Simulation summary

Compound & Space group & System & Functional & Remark & Result & experiment \\
\hline
MoWC2 & P63/mmc & - & PBEsol & - & E$_{form}$ -0.11 eV atom⁻¹ & - \\
PtCs$_{2}$Cl$_{2}$Br$_{2}$ & Pmm2 & under biaxial strain of -3% in the (001) plane & LDA & - & calculated band gap E$_{g}$ 1.66 eV & - \\
CaMnF$_{6}$ & R$\bar{3}$ & -4.5% uniaxial strain along [0001], other dimensions held & HSE06 & - & lowest Γ-point phonon frequency excluding acoustic modes (imaginary reported as negative) 72.22 cm-1 & - \\
RuCuGaAl & F-43m & - & OFR2 & - & N(E) within ~0.2 eV of E$_{F}$ 0.434 states/eV per atom; ⟨v$_{F}$⟩ 6.497 10⁵ m/s & - \\
ordered Mo$_{0.5}$W$_{2.5}$Co & P$\bar{4}$m2 & - & r2SCAN & - & atomic volume 14.7 Å³ per atom & - \\
ilmenite-type ZnTiO$_{3}$ & - & - & GW (G0W0@HSE06) & - & calculated E$_{g}$ (direct) 5.397 eV & band gap = 3.06 eV \\
Cd2SnSiAs4 & I-42m & +3.6% uniaxial strain along [100] & r2SCAN & - & N(E) within ~0.2 eV of E$_{F}$ 0.052 states/eV per atom; total energy per atom referenced to zero strain 5.096 meV per atom; σ (uniaxial, tension positive) 1.805 GPa & - \\
L12 FePt$_{3}$ & Pm$\bar{3}$m & +3% uniaxial strain along [110] & MACE-MPA-0 (machine-learned potential) & not the ground state & atomic volume 15.1 Å³ per atom & unstrained FePt3 (Pm-3m): volume = 14.42 Å³/atom (diffraction) \\
Zr2HfNbSe8 & C2/m & -1% biaxial strain in the (100) plane & rVV10 & - & lowest Γ-point phonon frequency excluding acoustic modes (imaginary reported as negative) 59.90 cm-1 & - \\
Ta$_{2}$TiMo$_{9}$ & Immm & - & r2SCAN & - & E$_{form}$ -0.12 eV atom⁻¹ & - \\
Mg$_{2}$ZnIn & Cmmm & - & PBEsol & without LO-TO splitting & top zone-centre optical mode 293 cm-1 & - \\
CaCd$_{2}$ZnSe$_{4}$ & R3m & at 2 GPa & MS0 & - & atomic volume 27.8 Å³ per atom & - \\
Zr2Pt2SnSi & R3m & - & PBEsol & without LO-TO splitting & top zone-centre optical mode 281 cm-1 & - \\
β-Si$_{3}$N$_{4}$ & - & at 6 GPa & DD-RSH-CAM & - & calculated band gap E$_{g}$ 7.09 eV & Si3N4 (cubic spinel, Fd-3m) at ambient pressure: band gap = 4.8 eV (powder, soft X-ray absorption and emission spectroscopy) \\
CsRbKSb & F$\bar{4}$3m & - & r2SCAN & without LO-TO splitting & top zone-centre optical mode 98 cm-1 & - \\
NaHgBiS4 & I-4 & - & LDA & - & atomic volume 27.3 Å³ per atom & - \\
MoNiAl2 & Fm-3m & +2% biaxial strain in the (001) plane & HSE06 & doubtful & total energy per atom referenced to zero strain 8.688 meV per atom & - \\
Ba$_{3}$Sc$_{4}$O$_{9}$ & R$\bar{3}$ & - & PBEsol & doubtful: two programs disagree under PBEsol & hole effective mass (harmonic mean over directions) 1.213 m0 & - \\
YPd6Zn & P4/mmm & - & PBEsol & - & bulk modulus 161 GPa & - \\
MgCd3Se2Te2 & Cmm2 & - & HSE06 & - & calculated band gap E$_{g}$ 1.73 eV & - \\
Zr$_{2}$CSi & P6$_{3}$/mmc & - & HSE06 & - & calculated band gap E$_{g}$ 0.00 eV & - \\
AsSeO & I4/mmm & - & r2SCAN & - & E$_{form}$ -0.28 eV atom⁻¹ & - \\
Sc$_{2}$S$_{3}$ & R$\bar{3}$c & +1.6% biaxial strain in the (11-20) plane & EV93 & - & mean electronic dielectric constant ε$_{∞}$ 7.582; static refractive index n(0) averaged over directions 2.754 & - \\
Ca$_{2}$MgY$_{3}$Te$_{3}$Se$_{3}$ & Cm & - & r2SCAN & - & density ρ 5.123 g/cm^3; mean nearest-neighbor separation 2.900 Å; a 7.244 Å; b-axis lattice constant 12.52 Å; c-axis length 7.482 Å; lattice parameter β (conventional cell) 108.8 ° & - \\